First-principles data

Calculations on Ni₂Co₅ (No. 12) with PBEsol+DMFT at 600 K with a fixed double counting, paramagnetic yield an energy gap from paramagnetic DMFT of 0.0 eV, a DFT+DMFT mass enhancement factor of 2.28, a γ_DMFT per f.u. of 113.3 mJ/(mol K²), a highest DMFT-calculated instantaneous local moment along the quantization axis of 1.65 μ_B and a largest persistent on-site moment along one axis in the paramagnetic DMFT solution of 0.90 μ_B.
With r2SCAN+DMFT at 600 K with a fixed double counting, paramagnetic, we obtain for MoSi (P4/nmm) an energy gap from paramagnetic DMFT of 0.0 eV, a DFT+DMFT mass enhancement factor of 1.08, a γ_DMFT per f.u. of 1.4 mJ/(mol K²), an instantaneous local moment (DFT+DMFT) of 1.7 μ_B and a long-time μ_loc (DMFT) of 0.05 μ_B.
Experimentally, MnGa4 (Im-3m) has a band gap of 0 eV (a metal, no gap). Calculations on MnGa4 (Im-3m) (double counting: fixed, bands: r2scan, kelvin: 600) with r2SCAN+DMFT at 600 K with a fixed double counting, paramagnetic yield an energy gap from paramagnetic DMFT of 0.0 eV, a largest persistent on-site moment along one axis in the paramagnetic DMFT solution of 0.62 μ_B and a highest DMFT-calculated instantaneous local moment along the quantization axis of 1.99 μ_B.
With r2SCAN+DMFT at 600 K with a fixed double counting, paramagnetic, we obtain for Ti₄YN₆ (No. 63) an energy gap from paramagnetic DMFT of 0.0 eV, a DFT+DMFT mass enhancement factor of 1.11, a γ_DMFT per f.u. of 4.3 mJ/(mol K²), a highest DMFT-calculated instantaneous local moment along the quantization axis of 1.35 μ_B and a largest persistent on-site moment along one axis in the paramagnetic DMFT solution of 0.05 μ_B.